DFT results

| compound | symmetry | method | remark | result | lab value |
|---|---|---|---|---|---|
| KTaO3 | Pnma | DFT (PBEsol) | - | volume per atom 15.1 Å³/atom | KTaO3 (Pm-3m): volume 12.69 Å³/atom (298 K, diffraction) |
| Sc2CuGeN4 | #187 | PET-OMAD-S (machine-learned potential) | without LO-TO splitting | top zone-centre optical mode 614 1/cm | - |